formula & symmetry & system & method & remark & electron affinity χ [eV] & measured \\
\hline
trigonal CaH₂O₂ & No. 164 & nanosheet, 1 ML & PBE+D3(BJ) & - & 1.20 & - \\
(112̄0) rhombohedral ZnMgTe₂ surface & No. 160 & t_film = 4.4 Å & HSE06@PBE & - & 2.76 & - \\
ZrSiO4 & F-43m & (110) surface, 8.8 Å film & PW91 & - & 4.78 & - \\
(112̄0) wurtzite AgBr surface & - & t_film = 8.7 Å & r²SCAN & - & 4.24 & AgBr (Fm-3m): electron affinity = 3.5 eV (approximate value) \\
tetragonal SnPbO₂ & No. 129 & nanosheet, 3 ML & revPBE+D3(BJ) & doubtful & 2.22 & - \\
(112̄0) trigonal YLa₃O₆ surface & No. 156 & t_film = 3.8 Å & GGA-PBEsol & - & 1.41 & - \\
rhombohedral GeSe & - & nanosheet, 2 ML & HSE06@PBE & doubtful & 3.25 & GeSe (Pnma): electron affinity = 4.27 eV (ionisation energy less the band gap) \\
(010) monoclinic AlGaInP₃ surface & No. 8 & t_film = 3.9 Å & r²SCAN & - & 3.58 & - \\